With r2SCAN+rVV10, we obtain for hexagonal TaNiGe [P-6m2, hexagonal] (remark: doubtful: it includes the strain energy of another functional's geometry) a formation enthalpy of -0.3 eV per atom. Calculations on monoclinic Ta2Nb2Pt [Cm, monoclinic] with SevenNet-l3i5 (machine-learned potential) (remark: without LO-TO splitting) yield a highest optical phonon frequency at Γ of 182 cm⁻¹. Calculations on PbGe9 [I-4m2] with MACE-MPA-0 (machine-learned potential) (remark: without LO-TO splitting) yield a highest optical phonon frequency at Γ of 263 cm⁻¹. With PET-OMAD-S (machine-learned potential), we obtain for tetragonal YIn3Sc4Te4 [I4mm, tetragonal] an average volume per atom of 26 Å^3/atom. With optB88-vdW, we obtain for trigonal Ti4MoS5Se5 [P3m1, trigonal] a theoretical energy band gap of 0.0 eV. Calculations on tetragonal NiPdZn2As2 [P-4m2, tetragonal] (+1.5% axial strain along [100] at fixed cross-section) with PBEsol yield a min. optical phonon freq. at Γ (imag. as negative) of 66.20 cm⁻¹. With r2SCAN, we obtain for PbFCl-type SrFBr an average volume per atom of 22 Å^3/atom. With rSCAN, we obtain for TaCr2Mn [F-43m] (-1.2% biaxial strain in the (111) plane) a density of states within about 0.2 eV of the Fermi energy of 0.511 states/eV per atom and an average electron speed at the Fermi level of 2.560 10⁵ m/s. Calculations on tetragonal Pd2AuIn [P4/mmm, tetragonal] with PBEsol yield an incompressibility of 167 GPa. Calculations on monoclinic Y2TaNbO8 [P2, monoclinic] with SevenNet-0+D3(BJ) (machine-learned potential) yield a transverse elastic wave velocity in the polycrystal of 3.126 km/s and a Debye characteristic temperature from elastic data of 449.6 K. With B3PW91, we obtain for tetragonal B7NP6 [I-4m2, tetragonal] (-1.2% strain applied along the [001] axis) a theoretical energy band gap of 1.8 eV. With PET-OMat-S (machine-learned potential), we obtain for Rb2CaMgSb2 [P-4m2] a formation enthalpy of -0.7 eV per atom. Calculations on cubic Mo3Cu [Pm-3n, cubic] with HSE06 yield a theoretical energy band gap of 0.0 eV. Calculations on monoclinic Sc6Sn2SiTe3 [C2/m, monoclinic] with PET-OMAD-S (machine-learned potential) yield an average volume per atom of 24 Å^3/atom. With PET-MAD-S 1.6+D3(BJ) (machine-learned potential), we obtain for tetragonal Cs2AlF5 [P4/mmm, tetragonal] a min. optical phonon freq. at Γ (imag. as negative) of 61.50 cm⁻¹. Calculations on tetragonal Mo3Sn [P4/mmm, tetragonal] with N12 yield a density of states within about 0.2 eV of the Fermi energy of 1.118 states/eV per atom and an average electron speed at the Fermi level of 3.565 10⁵ m/s. Calculations on Y3Se2SF3 [R32] with PBEsol yield a relative permittivity εr (electronic contribution, averaged over directions) of 6.500 and a long-wavelength refractive index n∞ averaged over polarisation directions of 2.550. With PBEsol, we obtain for trigonal CaZn2As2 [P-3m1, trigonal] an elastic modulus C33 of 111.2 GPa, an elastic modulus C44 of 22.46 GPa, an isotropic Poisson ratio (VRH) of 0.273, a polycrystalline longitudinal sound velocity of 4.590 km/s, a transverse elastic wave velocity in the polycrystal of 2.563 km/s and a Debye characteristic temperature from elastic data of 311.1 K. Calculations on Pt3Au2 [P-3m1] with SevenNet-l3i5 (machine-learned potential) yield a formation enthalpy of 0.0 eV per atom. With r2SCAN+D3(BJ), we obtain for rhombohedral InAl3P2As2 [R3m, rhombohedral] a relative permittivity εr (electronic contribution, averaged over directions) of 8.297, a long-wavelength refractive index n∞ averaged over polarisation directions of 2.880 and a signed birefringence (nε − nω) of 0.025. Calculations on trigonal La2S3 [P-3m1, trigonal] with OFR2 yield an average volume per atom of 26 Å^3/atom. Experimentally, La2S3 (Pnma) has a volume of 25.78 Å³/atom (diffraction). Calculations on rhombohedral InCrO2 [R-3m, rhombohedral] (under biaxial strain of +0.5% in the (11-20) plane) with optB88-vdW yield a magnetization M of 0.7 μB/atom. With HSEsol, we obtain for MgPtPdAl [F-43m] a theoretical energy band gap of 0.0 eV. With r2SCAN, we obtain for hexagonal LaAuGe [P-6m2, hexagonal] a ρλ figure of merit for basal-plane transport of 27.91 10⁻¹⁶ Ω m² and a ρ0λ along c of 18.78 10⁻¹⁶ Ω m².